Within HSE06+D3, ordered InAs0.5P0.5 [I-42d] is found to have a theoretical smallest direct gap of 1.09 eV, a theoretical energy gap including spin-orbit interaction of 1.01 eV, a calculated density of 5.36 g/cm^3 and a formation energy with respect to competing phases of 4 meV atom⁻¹.
Within hybrid DFT (HSE06), HfTeO5 [P21/c] is found to have a theoretical smallest direct gap of 4.16 eV and a theoretical energy gap including spin-orbit interaction of 4.16 eV.
Within r2SCAN+rVV10, aluminium monoselenide (AlSe) [P6_3/mmc] is found to have a theoretical smallest direct gap of 2.66 eV.
rhabdophane-type lanthanum(III) phosphate was studied in hybrid DFT (HSE06), where its theoretical smallest direct gap equals 7.10 eV. In the lab, LaPO4 (P21/c) shows an optical gap of 8.0 eV (host exciton creation energy near 10 K).